crystal & symmetry & case & theory & remark & result & experiment \\
\hline
W2Ni & Fm-3m & - & PET-OMat-S (machine-learned potential) & - & c11 258.4 GPa; c12 217.5 GPa; c44 -32.16 GPa & - \\
rhombohedral Ga₂InO₆Sc & R3 & - & PBE & doubtful & directionally averaged hole effective mass (harmonic mean) 1.964 m_e & - \\
monoclinic ordered TiSi₀.₅Ge₀.₅ & P2/m & - & PBEsol & - & average volume per atom 14.8 Å³ per atom & - \\
trigonal HgSTeZn & P3m1 & - & Stillinger-Weber (force field) & - & average volume per atom 26.6 Å³ per atom & - \\
Mg4AsI5 & I4/mmm & - & PBE+D3(BJ) & - & E_form -1.01 eV per atom & - \\
orthorhombic LaAlO₃ (lanthanum aluminum oxide) & Imma & - & PET-MAD-S 1.6+D3(BJ) (machine-learned potential) & - & average volume per atom 10.7 Å³ per atom & LaAlO3 (Pm-3m): volume = 11.08 Å³/atom (diffraction) \\
orthorhombic PdPtSeTe & Pmm2 & - & SevenNet-0 (machine-learned potential) & without LO-TO splitting & highest optical phonon frequency at Γ 213 1/cm & - \\
B20 nickel monosilicide & - & - & PET-MAD-S 1.6 (machine-learned potential) & - & bulk modulus 164 GPa & bulk modulus = 161 GPa (powder, diamond anvil cell XRD at room temperature) \\
MoW3Se6Te2 & - & sheet, +1% uniaxial strain in its plane, at right angles to a shortest lattice vector & PBE & - & energy difference ΔE with respect to the unstrained lattice 1.053 meV/atom; 2D uniaxial stress σ (positive in tension) 1.008 N/m & - \\
rhombohedral Al₂Co₂Cu & R3m & - & PET-OMat-S (machine-learned potential) & - & c44 62.97 GPa; ν_VRH 0.309; longitudinal wave velocity of the polycrystalline aggregate 5.761 km s⁻¹; v_t (polycrystal) 3.028 km s⁻¹; Θ_D (elastic) 430.7 K & - \\
TiO2(B) & C2/m & +2.4% biaxial strain in the (001) plane & PBEsol & doubtful & average electron effective mass 2.76 m_e & unstrained TiO2 (anatase, I41/amd): electron mass = 1 m_e (smallest effective mass, slightly oxygen-deficient) \\
rock-salt lead(II) telluride & - & uniaxial [111] strain of +0.75% & PBE & - & lowest optical-branch frequency at the BZ center (negative for an imaginary mode) 18.45 1/cm & - \\
TlBr & - & sheet, +0.8% biaxial strain in its plane & LDA & - & energy difference ΔE with respect to the unstrained lattice 0.600 meV/atom; mean normal membrane stress (tension positive) 0.236 N/m & - \\
orthorhombic Si₄TiV & Amm2 & - & MACE-MPA-0 (machine-learned potential) & without LO-TO splitting & highest optical phonon frequency at Γ 418 1/cm & - \\
SeTeTi & - & two-dimensional crystal, fixed HfSeTe cell & PBEsol+SOC & doubtful & DOS near E_F (about ±0.2 eV) 0.288 states/eV per atom & - \\
rhombohedral AsAuNTl & R3m & P = 3 GPa & PBEsol & - & Fermi-level density of states 0.486 states/eV per atom; mean magnitude of the group velocity on the Fermi surface 6.707 10⁵ m/s & - \\